Crystal & Space group & Functional & Remark & Result & experiment \\
\hline
rhombohedral ZrSiC2 & R3m, No. 160 & PET-MAD-S 1.6 (machine-learned potential) & doubtful: the cell is unstable against strain in DFT & c44 29.35 GPa; Poisson's ratio (Voigt–Reuss–Hill average) 0.327; polycrystalline longitudinal sound velocity 7.333 km s⁻¹; shear sound speed (polycrystalline) 3.716 km s⁻¹; Θ_D (elastic) 521.9 K & - \\
rhombohedral Zr2IrAuSn2 & R3m, No. 160 & MACE-MPA-0 (machine-learned potential) & - & c44 44.01 GPa; Poisson's ratio (Voigt–Reuss–Hill average) 0.313; polycrystalline longitudinal sound velocity 4.207 km s⁻¹; shear sound speed (polycrystalline) 2.194 km s⁻¹; Θ_D (elastic) 259.1 K & - \\
Al5Sb4As & I-4 & MACE-MPA-0 (machine-learned potential) & - & c44 33.91 GPa; Γ-point frequency of the computational cell's topmost phonon branch 295.0 cm^-1 & - \\
rhombohedral ZnGeN2 & R3m, No. 160 & SevenNet-l3i5+D3(BJ) (machine-learned potential) & - & c44 66.19 GPa; Poisson's ratio (Voigt–Reuss–Hill average) 0.312; polycrystalline longitudinal sound velocity 6.699 km s⁻¹; shear sound speed (polycrystalline) 3.503 km s⁻¹; Θ_D (elastic) 514.7 K & - \\
rhombohedral Sn2GeSi & R-3m, No. 166 & PET-OMAD-S (machine-learned potential) & - & c44 18.07 GPa & - \\
hexagonal Sc3CuS3Se2 & P-62m, No. 189 & MACE-MPA-0 (machine-learned potential) & - & c44 5.96 GPa; Poisson's ratio (Voigt–Reuss–Hill average) 0.409 & - \\
ferroelectric LiTaO3 & - & DFT-r2SCAN & - & c44 95.65 GPa; Poisson's ratio (Voigt–Reuss–Hill average) 0.218; polycrystalline longitudinal sound velocity 5.882 km s⁻¹; shear sound speed (polycrystalline) 3.532 km s⁻¹; Θ_D (elastic) 531.0 K & C44 = 95.14 GPa (296 K, ultrasonic velocities), Poisson's ratio = 0.207 (trigonal, 298 K, Hill average of measured adiabatic single-crystal elastic constants), longitudinal speed of sound = 6.19 km/s, transverse speed of sound = 3.514 km/s (trigonal, 298 K, Hill average of single-crystal elastic constants), Debye temperature = 452 K (single crystal, diffraction) \\
rhombohedral In5AsSb4 & R3m, No. 160 & MACE-MPA-0 (machine-learned potential) & - & c44 14.87 GPa & - \\